DFT results

At the rVV10 level, a 2D form of GaSe (remark: doubtful: it includes the strain energy of another functional's geometry) shows a formation energy from the elements of -0.50 eV per atom. According to PBE0@PBE, a 2D form of InGaSeTe has a calculated direct band gap of 1.745 eV. According to rev-vdW-DF2, a sheet of WSe2 (two layers, turned 180°, Se over W) has a unit cell dimension a of 3.300 Å, a ⟨d_NN⟩ of 2.543 Å, a thickness between the outermost atoms of 9.948 Å and a centre-to-centre interlayer spacing of 6.580 Å. At the PBEsol level, Al3PSbAs (space group Pmm2) (1 + 1 superlattice) shows a density ρ of 3.573 g/cm^3, a ⟨d_NN⟩ of 2.439 Å, a unit cell dimension a of 4.076 Å, a b of 12.24 Å, a lattice constant c of 5.748 Å and an average distance between As and its 4 nearest neighbours of 2.484 Å. According to WC, wurtzite HgSe has a volume per atom of 29.4 A^3/atom. In the lab, HgSe (F-43m) shows a volume of 28.07 Å³/atom (diffraction). According to GLLB-SC, a 2D form of MoTe₂ (parallel-stacked bilayer, Te on top of Te) has a calculated band gap of 1.55 eV. According to PBEsol, 2H-CuScO₂ has a formation energy from the elements of -2.43 eV per atom. At the HSEsol level, a 2D form of PbI₂ (parallel-stacked bilayer, I on top of I) shows an IP of 6.88 eV.